First-principles data

| Compound | Space group | Case | Method | Remark | V/N [Å3/atom] | experiment |
|---|---|---|---|---|---|---|
| Ni₂Nb | Immm, #71 | +3.6% biaxial strain parallel to (001) | DFT (r2SCAN) | - | 13.4 | - |
| L12 InPt₃ | Pm3̄m, #221 | - | DFT (LDA) | - | 15.7 | volume = 15.86 Å³/atom (diffraction) |
| ordered Si₀.₅Ge₀.₃₇₅Sn₀.₁₂₅ | Pm, #6 | - | optB88-vdW | - | 23.3 | - |
| wolframite-type scandium tantalate | - | uniaxially strained by -1% along [010] | vdW-DF-cx | - | 11.5 | - |
| RbBrF | I4/mmm, #139 | - | DFT (PBEsol) | - | 26.2 | - |
| Zn₅Zr | Cmmm, #65 | - | hybrid DFT (HSE06) | - | 16.2 | - |
| PtMn₃ | Pm3̄m, #221 | - | DFT (PBEsol) | - | 11.6 | - |
| Mo₃TiTa | I4mm, #107 | - | hybrid DFT (HSE06) | - | 15.9 | - |
| AlZnTi₂ | I4/mmm, #139 | - | HSE12 | - | 15.7 | - |
| PbSn₄SeTe₄ | Cm, #8 | - | revPBE0 | - | 33.3 | - |
| Fe₃Ru₃TiHf₂Ge₃ | Imm2, #44 | - | DFT (r2SCAN) | - | 13.7 | - |
| ordered ZrSi₀.₅Ge₀.₅ | Pmn2₁, #31 | - | DFT (PBEsol) | - | 17.8 | - |
| AlIn₄Ir₄B | C2/m, #12 | - | hybrid DFT (HSE06) | - | 16.7 | - |
| HgCdC4N4S4 | I-4 | - | DFT (PBEsol) | doubtful: two programs disagree under PBEsol | 21.4 | - |
| TiTlAuAg₂S₄ | P4̄2m, #111 | - | MACE-MPA-0 (machine-learned potential) | - | 26.6 | - |
| Zn3CdTe4 | P-43m | - | DFT (r2SCAN) | - | 30.2 | - |
| ordered AgAlS₁.₅Se₀.₅ | C2, #5 | - | MACE-MPA-0+D3(BJ) (machine-learned potential) | - | 21.7 | - |
| RhCoNb₁₀ | C2/m, #12 | - | hybrid DFT (HSE06) | - | 16.7 | - |
| CuZnSr₃O₅ | Imm2, #44 | - | DFT (r2SCAN) | - | 14.2 | - |
| LaHI₂ | R3m, #160 | - | r²SCAN+D3(BJ) | - | 30.1 | - |
| SnHgAgCuSe₂Te₂ | C2, #5 | - | DFT (PBEsol) | - | 28.3 | - |
| Ag2HgGeSSe3 | Cm | -0.5% biaxial strain in the (001) plane | DFT (PBEsol) | - | 24.8 | - |
| HfSi | Fm-3m | - | MS2 | - | 18.9 | HfSi (Pnma): volume = 16.97 Å³/atom (diffraction) |
| NaLiSe | P4/nmm | - | hybrid DFT (HSE06) | - | 20.0 | - |